Ga5PAsSb3 (R3m)
functional: PBEsol
volume per atom: 25.6 A^3/atom

1T-HfS2 (P-3m1)
functional: LDA
volume per atom: 20.7 A^3/atom

MgY3N (Pm-3m), -1.5% biaxial strain in the (001) plane
functional: HSE06
volume per atom: 22.8 A^3/atom

TaCuZn2 (P4/mmm)
functional: HISS
volume per atom: 14.4 A^3/atom

MgCdZnO3 (P-3m1), -1% uniaxial strain along [0001]
functional: r2SCAN+D4
volume per atom: 10.5 A^3/atom

Ba2H3I (P-3m1)
functional: mBEEF
volume per atom: 24.9 A^3/atom

In2Al3N4Sb (Cm)
functional: r2SCAN
volume per atom: 14.8 A^3/atom

CaMn2NP (Cmcm)
functional: PBEsol
volume per atom: 12.4 A^3/atom

Sn3Ge4C3 (Cm)
functional: PBEsol
volume per atom: 17.7 A^3/atom

NbCuSn (P63/mmc)
functional: PBEsol
volume per atom: 16.6 A^3/atom

ζ′-Au5Sn
functional: HISS
volume per atom: 18.3 A^3/atom
experiment: volume 17.88 Å³/atom (diffraction)

Ca2LaNbO6 (C2/m)
functional: SevenNet-0 (machine-learned potential)
volume per atom: 14.7 A^3/atom

MgHgS2 (P3m1)
functional: r2SCAN
volume per atom: 24.4 A^3/atom

VGeS4 (I41md)
functional: BEEF-vdW
volume per atom: 19.7 A^3/atom

BaGeO (R-3m)
functional: r2SCAN
volume per atom: 25.7 A^3/atom

MgInBr2Cl (P4/mmm), +1% uniaxial strain along [110]
functional: LDA
volume per atom: 25.7 A^3/atom

In2SnS (I-42d), +0.75% biaxial strain in the (001) plane
functional: r2SCAN
volume per atom: 31.3 A^3/atom

pyrite-type PtBi2 (Pa-3)
functional: PET-MAD-S 1.6 (machine-learned potential)
volume per atom: 25.8 A^3/atom
experiment: volume 25.08 Å³/atom (diffraction)

wurtzite ZnTe (P63mc)
functional: Stillinger-Weber (force field)
volume per atom: 28.4 A^3/atom
experiment: volume 27.59 Å³/atom (diffraction)

LuScCu2O2Te2 (P4mm)
functional: BLYP+U
volume per atom: 18.9 A^3/atom

SiGe (Fmmm), -0.5% biaxial strain in the (001) plane
functional: PBEsol
volume per atom: 22.4 A^3/atom

SrCu4Ag (R3m)
functional: PBEsol
volume per atom: 16.4 A^3/atom

Be2LiGaSe4 (I-42m)
functional: revTPSS
volume per atom: 19.8 A^3/atom

MoV2N (C2/m)
functional: PBEsol
volume per atom: 11.6 A^3/atom

Ta2AgAl (I4/mmm)
functional: HSE06
volume per atom: 16.9 A^3/atom

PtPd3Mn4 (I4/mmm), -3.6% uniaxial strain along [100]
functional: HSE06
volume per atom: 15.2 A^3/atom

ZrAuAl (Amm2)
functional: r2SCAN
volume per atom: 18.5 A^3/atom

AgBa2Br5 (C2/c)
functional: PET-OMat-S (machine-learned potential)
volume per atom: 34.4 A^3/atom

spinel MgTi2O4, +1% biaxial strain in the (110) plane
functional: PET-OMat-S (machine-learned potential)
volume per atom: 11.3 A^3/atom

CrSnGe (I4mm)
functional: PBEsol
remark: doubtful: it relaxed to a cell whose proportions differ from the given one's by over 8%
volume per atom: 16.0 A^3/atom

AuAgCuZn (F-43m)
functional: LDA
volume per atom: 14.1 A^3/atom

NaAlGe (F-43m)
functional: PBEsol
volume per atom: 20.9 A^3/atom
experiment: NaAlGe (P4/nmm): volume 21.46 Å³/atom (diffraction)